DFT results

Crystal	Symmetry	Theory	Volume per atom [Å³ per atom]	experiment
rhombohedral InSc2AlO6	R3	DFT (PBE)	11	-
monoclinic Si4SnGe3	P21/m	DFT (PBEsol)	23	-
Sn2S3Se	Pmn21	PET-OMat-S+D3(BJ) (machine-learned potential)	24	-
tetragonal ZnCdTe2	P-4m2	PET-OMat-S (machine-learned potential)	33	-
monoclinic Ta2GeSi3	C2	r2SCAN meta-GGA	15	-
orthorhombic W2MoSi6	C222	MACE-MPA-0+D3(BJ) (machine-learned potential)	13	-
monoclinic Ga3AlB2P6	Cm	PET-OMAD-S (machine-learned potential)	17	-
PbAs2O6	P-31m	MACE-MPA-0 (machine-learned potential)	13	-
hexagonal Cs3NbAl2C3	P-62m	optB88-vdW	23	-
monoclinic MgPd3N3F3	Pm	PET-MAD-S 1.6 (machine-learned potential)	13	-
BiSb3S4Br4	Pm	PBE+D3(BJ)	26	-
orthorhombic MgZnSc2Al2O8	Imm2	DFT (PBEsol)	11	-
alpha-quartz germania	P3121	rigid-ion Morse (force field)	17	volume 13.54 Å³/atom (298 K, diffraction)
monoclinic SnSiS2Se2	Pm	PBE+D3(BJ)	22	-
hexagonal Ta9Co2S6	P-62m	r2SCAN meta-GGA	18	-
tetragonal Zn4Se2TeS	I-42m	DFT (PBEsol)	23	-